Calculated properties

| crystal | space group | functional | remark | result | experiment |
|---|---|---|---|---|---|
| trigonal SnGe2Se3 | P3m1, trigonal | PET-MAD-S 1.6 (machine-learned potential) | doubtful: it relaxed to a cell whose proportions differ from the given one's by over 8% | isotropic shear modulus μ (Hill approximation) 18.15 GPa; E_VRH 44.76 GPa; elastic stiffness constant C11 73.77 GPa; elastic stiffness constant C12 19.40 GPa; elastic stiffness constant C13 23.50 GPa; elastic stiffness constant C33 22.35 GPa | - |
| diamond-cubic germanium | - | GGA-PBE | - | isotropic shear modulus μ (Hill approximation) 44.59 GPa; E_VRH 107.1 GPa; elastic stiffness constant C11 104.3 GPa; elastic stiffness constant C12 37.24 GPa; elastic stiffness constant C44 53.98 GPa; ν_VRH 0.201 | shear modulus 54.8 GPa, Young's modulus 132 GPa, C11 128.5 GPa, C12 47.7 GPa (300 K), C44 68.16 GPa, Poisson's ratio 0.278 (cubic) |
| α-tungstic oxide | P4/nmm, tetragonal | GGA-PBEsol | - | isotropic shear modulus μ (Hill approximation) 100.2 GPa; E_VRH 255.1 GPa; E − E(P6/mmm) -16.99 meV per atom; ν_VRH 0.274; polycrystalline longitudinal sound velocity 6.820 km s⁻¹ | - |
| β-indium monoselenide | - | r²SCAN+D3(BJ)-ATM | - | isotropic shear modulus μ (Hill approximation) 14.25 GPa; E_VRH 36.11 GPa; E − E(R3m) 0.21 meV per atom; ν_VRH 0.267 | - |